[r2SCAN + SOC] AlSiCN [P3m1], holes: thermoelectric power (TEP) at 900 K with doping of 1e+18 per cubic centimetre = 742 μV/K, thermoelectric power (TEP) at 900 K with doping of 1e+19 per cubic centimetre = 544 μV/K, thermoelectric power (TEP) at 900 K with doping of 1e+20 per cubic centimetre = 346 μV/K, thermoelectric power (TEP) at 900 K with doping of 1e+21 per cubic centimetre = 158 μV/K
[r²SCAN] monoclinic MoW3 [P2/m]: electron–phonon coupling constant λ = 0.29, proportion of the total e-ph coupling strength λ carried by the three lowest-lying branches = 27 %, superconducting critical temperature T_c = 0.00 K, anisotropic T_c = 0.00 K, renormalized Sommerfeld coefficient γ_0(1 + λ_ep) = 5.0 mJ/(K² mol of formula units), sum of the spin-up and spin-down DOS at the Fermi energy = 0.41 per eV per atom
[r²SCAN] tetragonal Ti3PtSr4O12 [P4/m], at T = 300 K: κ_lat = 3.7 W/mK, lattice thermal conductivity without isotope scattering = 3.7 W/mK, lattice thermal conductivity κ_L for 100 nm grains = 3.5 W/mK, lattice heat diffusivity = 1.3 mm²/s, isochoric heat capacity Cv = 2.75 MJ/(m³ K), heat-capacity-weighted mean anharmonic linewidth relative to frequency (%) = 4.1
[r2SCAN + SOC] Sr4Al6O12Te [I-43m], electrons: thermoelectric power (TEP) at 900 K with doping of 1e+18 per cubic centimetre = -514 μV/K, thermoelectric power (TEP) at 900 K with doping of 1e+19 per cubic centimetre = -318 μV/K, thermoelectric power (TEP) at 900 K with doping of 1e+20 per cubic centimetre = -140 μV/K
[r²SCAN] monoclinic TaCuO3 [C2/m]: calculated E_g^dir = 1.83 eV, calculated fundamental gap including spin–orbit effects = 1.75 eV [experiment: TaCuO3 (R-3c): band gap 2.23 eV (powder, diffuse reflectance)]
[HSE06 + SOC] alpha-SnO [P4/nmm], holes: thermoelectric power (TEP) at 600 K with doping of 1e+18 per cubic centimetre = -160 μV/K, thermoelectric power (TEP) at 600 K with doping of 1e+19 per cubic centimetre = 114 μV/K, thermoelectric power (TEP) at 600 K with doping of 1e+20 per cubic centimetre = 233 μV/K, thermoelectric power (TEP) at 600 K with doping of 1e+21 per cubic centimetre = 63 μV/K
[r²SCAN] La2ScSbO7 [Imma], at 600 K: lattice thermal conductivity κ_L of an individual 100 nm crystallite along the a axis = 1.6 W/mK, phonon thermal conductivity in the b direction inside one 100 nm grain = 1.9 W/mK, c-axis lattice thermal conductivity of a single 100 nm grain = 1.6 W/mK
[r²SCAN] orthorhombic SnCaBa [Pnma]: electron polaron coupling constant α = 0.563, polaronic binding energy of a conduction electron = 8.6 meV, polaron-renormalized electron effective mass = 0.32 m_0, Fröhlich α (holes) = 0.834, hole polaron stabilization energy = 13 meV, polaronic hole mass = 0.73 m_0
[HSE06 + SOC] monoclinic AgC5O3NH4S [C2], electrons in the conduction band: thermoelectric power (TEP) at 600 K with doping of 1e+18 per cubic centimetre = -775 μV/K, thermoelectric power (TEP) at 600 K with doping of 1e+19 per cubic centimetre = -577 μV/K, thermoelectric power (TEP) at 600 K with doping of 1e+20 per cubic centimetre = -378 μV/K, thermoelectric power (TEP) at 600 K with doping of 1e+21 per cubic centimetre = -179 μV/K
[r²SCAN] trigonal Mg4Bi2O9 [P-3c1]: frequency ω of the strongest infrared-active mode = 447 cm⁻¹, band strength A of the most intense IR absorption = 1872 km/mol, summed IR intensity ΣI_IR = 9389 km/mol, highest polar LO phonon frequency = 651 cm⁻¹
[HSE06 + SOC] AgAlSnS4 [Imma]: intrinsic thermopower at 900 K = -439 μV/K
[r2SCAN+rVV10] hexagonal Sb2Te: per-axis rms displacement of Sb atoms from equilibrium at 298 K = 0.118 Å, per-axis rms displacement of Te atoms from equilibrium at 298 K = 0.105 Å
[r²SCAN] hexagonal Pt3FeO8 [P6_3mc], at T = 300 K: wavenumber below which modes carry 50% of the heat in a polycrystal with 100 nm grains = 82 cm⁻¹, wavenumber below which modes carry 90% of the heat in a polycrystal with 100 nm grains = 170 cm⁻¹
[r²SCAN] SrSi2B2O8 [Pnma]: centroid of the Sr-projected phonon DOS = 133 cm⁻¹, centroid of the Si-projected phonon DOS = 610 cm⁻¹, centroid of the B-projected phonon DOS = 832 cm⁻¹, centroid of the O-projected phonon DOS = 557 cm⁻¹
[HSE06 + SOC] rhombohedral Bi2TeSe2 [R3m], electrons in the conduction band: maximum power factor divided by relaxation time at 300 K with a Seebeck coefficient magnitude of at least 100 μV/K = 1.0 ×10¹⁰ W/(m K² s), maximum power factor divided by relaxation time at 600 K with a Seebeck coefficient magnitude of at least 100 μV/K = 6.0 ×10¹⁰ W/(m K² s), maximum power factor divided by relaxation time at 900 K with a Seebeck coefficient magnitude of at least 100 μV/K = 12 ×10¹⁰ W/(m K² s)
[r2SCAN + SOC] scheelite WCaO4, mobile holes (h⁺): maximum power factor divided by relaxation time at 300 K = 18 ×10¹⁰ W/(m K² s), maximum power factor divided by relaxation time at 600 K = 29 ×10¹⁰ W/(m K² s), maximum power factor divided by relaxation time at 900 K = 31 ×10¹⁰ W/(m K² s)